Simulation summary

crystal & space group & case & observed & theory & mean atomic volume [Å³/atom] \\
\hline
Sc$_{3}$GaO & No. 221 & - & - & MACE-MPA-0 (machine-learned potential) & 16.7 \\
LiRh2In & Fm-3m & - & - & DFT (r2SCAN) & 14.7 \\
Sn$_{3}$As$_{4}$ & No. 220 & - & - & DFT (r2SCAN) & 27.8 \\
Ca$_{2}$AgSi & No. 225 & - & - & DFT (PBEsol) & 22.9 \\
Mn$_{2}$CoB$_{2}$ & No. 65 & - & - & r2SCAN+rVV10 & 9.1 \\
2H-VS2 & P63/mmc & - & - & r2SCAN+rVV10 & 17.7 \\
rubidium hydrogen sulfide & No. 11 & - & - & PET-MAD-S 1.6 (machine-learned potential) & 26.2 \\
SrAuSn & No. 129 & - & SrAuSn (Pnma): volume 25.91 Å³/atom (diffraction) & SevenNet-l3i5 (machine-learned potential) & 29.3 \\
BaLu$_{2}$O$_{3}$ & No. 164 & - & - & DFT (r2SCAN) & 15.4 \\
B$_{4}$P$_{2}$AsSb & No. 38 & - & - & SCAN+rVV10 & 13.6 \\
zinc-blende aluminium phosphide & No. 216 & +2% uniaxial deformation along [110] & - & PBEsol+D3 & 20.4 \\
Sc$_{6}$Au$_{4}$AlIn & No. 139 & - & - & DFT (r2SCAN) & 19.9 \\